UAm6O12 (space group R-3)
functional: r2SCAN
shear modulus: 60.8 GPa
modulus of elasticity: 160 GPa
Poisson's ratio σ: 0.32
mass per unit volume: 10.9 g cm⁻³
bulk modulus: 148 GPa
universal anisotropy index (5G_V/G_R + K_V/K_R − 6): 0.09

Cr5RbS8 (space group C2/m, no. 12)
functional: r2SCAN
shear modulus: 39.1 GPa
modulus of elasticity: 97.2 GPa
Poisson's ratio σ: 0.24
mass per unit volume: 3.76 g cm⁻³
bulk modulus: 61.4 GPa
universal anisotropy index (5G_V/G_R + K_V/K_R − 6): 0.49

TiP2S6 (space group Fdd2)
functional: r2SCAN
shear modulus: 6.9 GPa
modulus of elasticity: 17.8 GPa
Poisson's ratio σ: 0.28
mass per unit volume: 2.12 g cm⁻³
bulk modulus: 11.1 GPa
universal anisotropy index (5G_V/G_R + K_V/K_R − 6): 5.7

AsIrV6 (space group Pm-3, no. 200)
functional: r2SCAN
shear modulus: 109 GPa
modulus of elasticity: 282 GPa
Poisson's ratio σ: 0.29
mass per unit volume: 8.91 g cm⁻³
bulk modulus: 225 GPa
universal anisotropy index (5G_V/G_R + K_V/K_R − 6): 0.16

CaFe3Si2 (space group P63/mmc, no. 194)
functional: r2SCAN
shear modulus: 62.3 GPa
modulus of elasticity: 154 GPa
Poisson's ratio σ: 0.23
mass per unit volume: 4.65 g cm⁻³
bulk modulus: 91.8 GPa
universal anisotropy index (5G_V/G_R + K_V/K_R − 6): 0.31

Br4GaNa (space group Pnma, no. 62)
functional: r2SCAN+rVV10
shear modulus: 5.3 GPa
modulus of elasticity: 14.0 GPa
Poisson's ratio σ: 0.31
mass per unit volume: 3.69 g cm⁻³
bulk modulus: 12.2 GPa
universal anisotropy index (5G_V/G_R + K_V/K_R − 6): 1.1

In4Mg3 (space group Cmmm, no. 65)
functional: r2SCAN
shear modulus: 19.0 GPa
modulus of elasticity: 50.3 GPa
Poisson's ratio σ: 0.32
mass per unit volume: 5.43 g cm⁻³
bulk modulus: 46.4 GPa
universal anisotropy index (5G_V/G_R + K_V/K_R − 6): 0.37

HfZrB4 (space group P6/mmm)
functional: r2SCAN
shear modulus: 247 GPa
modulus of elasticity: 557 GPa
Poisson's ratio σ: 0.13
mass per unit volume: 8.59 g cm⁻³
bulk modulus: 249 GPa
universal anisotropy index (5G_V/G_R + K_V/K_R − 6): 0.14
observed: HfZrB4 (alloy, P6/mmm): Young's modulus 528.2 GPa (98% dense, micro-indentation)

Nb2SiTe4 (space group P21/c)
functional: r2SCAN+rVV10
shear modulus: 27.9 GPa
modulus of elasticity: 68.2 GPa
Poisson's ratio σ: 0.22
mass per unit volume: 6.65 g cm⁻³
bulk modulus: 30.6 GPa
universal anisotropy index (5G_V/G_R + K_V/K_R − 6): 5.3

CrON (space group C2/m)
functional: r2SCAN
shear modulus: 166 GPa
modulus of elasticity: 409 GPa
Poisson's ratio σ: 0.23
mass per unit volume: 5.41 g cm⁻³
bulk modulus: 246 GPa
universal anisotropy index (5G_V/G_R + K_V/K_R − 6): 0.53

Cr5NiS8 (space group P2/m, no. 10)
functional: r2SCAN
shear modulus: 51.3 GPa
modulus of elasticity: 127 GPa
Poisson's ratio σ: 0.24
mass per unit volume: 4.09 g cm⁻³
bulk modulus: 81.4 GPa
universal anisotropy index (5G_V/G_R + K_V/K_R − 6): 0.21

C2H4O6P2Sn2 (space group P21/c)
functional: r2SCAN+rVV10
shear modulus: 20.9 GPa
modulus of elasticity: 48.8 GPa
Poisson's ratio σ: 0.17
mass per unit volume: 3.61 g cm⁻³
bulk modulus: 21.0 GPa
universal anisotropy index (5G_V/G_R + K_V/K_R − 6): 1.2